DFT results

Formula, Symmetry, System, Method, Remark, Result, measured
ordered AlSe0.5S0.5, No. 160, "isolated sheet, layer number N = 1", PET-OMat-S (machine-learned potential), doubtful: it includes the strain energy of another functional's geometry, formation enthalpy -0.78 eV atom⁻¹, -
niobium digermanide (NbGe2), No. 139, "(001)-oriented surface, t_film = 8.5 Å", PBEsol, -, nearest-neighbor distance averaged over all atoms 2.634 angstrom; height difference between the highest and lowest nuclei in the film 6.636 angstrom; shortest interatomic distance 2.621 angstrom, -
SnSi4C3Ge2, No. 8, "neutral C on the Ge site (C_Ge) (3-fold site), simulation box of 30 atoms", r2SCAN+D3(BJ), -, electronic density of states near the Fermi level (within about 0.4 eV) 0.108 states/eV per atom, -
AlB3N2P2, No. 8, -, PBEsol+D3, doubtful, mh* (harmonic average over directions) 0.651 m0, -
ordered W0.5Mo0.5O3, No. 99, "neutral Mo vacancy (V_Mo), simulation box of 32 atoms", optB88-vdW, -, maximum atom-resolved spin moment 2.085 μB, -
MoSiC2, No. 186, -, PET-OMAD-S (machine-learned potential), without LO-TO splitting, highest Γ-point phonon frequency 782 cm-1, -
PdHfSi(010) surface, No. 62, t_film = 7.8 Å, PBEsol, -, electron work function 4.25 eV, -
Zn2SiGeAs4, No. 82, "neutral Zn vacancy (V_Zn) (site 1 of 2), simulation box of 40 atoms", PBE+D3, -, calculated largest gap near EF 0.733 eV; calculated E_gap (HOMO-LUMO) 0.000 eV, -
GaAl2BNP3, No. 38, -, MACE-MPA-0 (machine-learned potential), -, Voigt–Reuss–Hill shear modulus 41.15 GPa; isotropic Young's modulus in the Voigt–Reuss–Hill (VRH) scheme 105.8 GPa; maximum zone-centre vibrational frequency of the computational cell 486.1 cm-1; formation energy referenced to the Amm2 phases of Ga3BNP3 and Al3BNP3 30.45 meV/atom; Hill-averaged Poisson ratio 0.285; estimated Vickers hardness (empirical correlation) 6.214 GPa, -
ReTa(100) surface, No. 65, t_film = 6.3 Å, PBE, -, electronic density of states near the Fermi level (within about 0.2 eV) 0.819 states/eV per atom, -
GaAl2As3, Imm2, "(100) surface, 8.0 Å film", PBEsol, -, electron affinity (EA) 4.25 eV, -
SnSeS(110) surface, No. 74, t_film = 8.0 Å, LDA, -, E_vac − E_VBM 5.96 eV, -
Si2CGe(11-20) surface, No. 160, t_film = 10.0 Å, PBEsol, -, electronic density of states near the Fermi level (within about 0.2 eV) 0.320 states/eV per atom, -
GaAlN2, P3m1, "neutral Al vacancy (site 2 of 3), 48-atom cell, from the pure elements", PET-OMat-S (machine-learned potential), -, defect formation energy 8.46 eV, -
NbWSSe3, P3m1, -, optB88-vdW, -, Voigt–Reuss–Hill shear modulus 26.90 GPa; isotropic Young's modulus in the Voigt–Reuss–Hill (VRH) scheme 68.08 GPa; C11 164.8 GPa; C12 46.41 GPa; C13 11.48 GPa; C33 50.49 GPa, -
ordered Ge0.5625Si0.4375, No. 6, "neutral Ge vacancy (V_Ge) (site 5 of 9), supercell of 32 atoms, under germanium-rich conditions", LDA, doubtful: it includes the strain energy of another functional's geometry, defect formation energy 2.43 eV, -
AlGaInN3, No. 4, -, PBEsol, -, average volume per atom 12.2 Å³ per atom, -
Zn3STe2, P3m1, "Sb substituting for S (site 2 of 2), 25% Sb", PBE, -, calculated E_gap (HOMO-LUMO) 0.000 eV, -
TaLi2SbO6(11-20) surface, No. 148, t_film = 10.4 Å, r2SCAN, -, E_vac − E_VBM 7.45 eV, -
ordered Sn0.25Ge0.75Te(010) surface, No. 8, t_film = 4.2 Å, PBEsol, -, nearest-neighbor distance averaged over all atoms 2.786 angstrom; height difference between the highest and lowest nuclei in the film 2.312 angstrom; shortest interatomic distance 2.761 angstrom, -
VAu4, I4/m, "(110) surface, 13.6 Å film", PBEsol, -, net magnetic moment μ 0.43 μ_B/atom, -
ordered Sn0.5Si0.5C, No. 115, -, B3LYP, -, calculated band gap Eg 2.56 eV, -
yttrium niobate (YNbO4), No. 4, -, HSE06@PBE, -, calculated largest gap near EF 4.586 eV; calculated E_gap (HOMO-LUMO) 4.586 eV, "YNbO4 (monoclinic fergusonite, C2/c): band gap 4.55 eV (powder, UV-vis diffuse reflectance)"
Ag4BaSb2, No. 166, "neutral Ag vacancy (V_Ag) (10-fold site), simulation box of 28 atoms", PBEsol, -, average outward displacement of the defect's nearest neighbors -0.068 angstrom; maximum host-atom displacement 0.161 angstrom, -